Computed values

formula; symmetry; functional; volume after relaxation with a machine learning potential [Å^3/atom]; MLIP formation energy (MLIP-relaxed structures) [eV/atom]; energy relative to competing phases from a machine-learning potential at its own optimized geometries [meV/atom]; observed
Bi4Pd3S10; P2/m; the learned potential PET-MAD, at its own relaxed structure and not DFT's; 23.95; -0.338; 87; -
Sr3GaO2; No. 12; the learned potential PET-OMATPES, at its own relaxed structure and not DFT's; 22.51; -2.062; 79; -
zirconium(IV) nitride; No. 65; the learned potential PET-MAD, at its own relaxed structure and not DFT's; 13.45; -1.634; 190; Zr3N4 (I-43d): volume 10.94 Å³/atom (diffraction)
Co2InP2; No. 139; the learned potential PET-OMATPES, at its own relaxed structure and not DFT's; 16.76; -0.257; 191; -
Pt3P2; Cm; the learned potential PET-MAD, at its own relaxed structure and not DFT's; 16.90; -0.294; 247; -
CuTaWO7; No. 2; the learned potential PET-OMATPES, at its own relaxed structure and not DFT's; 11.17; -2.060; 69; -
barium tellurite; No. 12; the learned potential PET-MAD, at its own relaxed structure and not DFT's; 18.61; -2.038; 49; BaTeO3 (P21/m): volume 18.76 Å³/atom (diffraction)
RuP3; No. 62; the learned potential PET-MAD, at its own relaxed structure and not DFT's; 15.82; -0.544; 56; -
NiZn3; No. 225; the learned potential PET-OMATPES, at its own relaxed structure and not DFT's; 12.60; -0.136; 63; -
YNi2F7; No. 19; the learned potential PET-OMATPES, at its own relaxed structure and not DFT's; 11.35; -3.065; 85; -
Cu2AgP2; I4/mmm; the learned potential PET-MAD, at its own relaxed structure and not DFT's; 15.01; 0.066; 170; -
Ba2NiAs2; No. 62; the learned potential PET-OMATPES, at its own relaxed structure and not DFT's; 29.47; -1.035; 79; -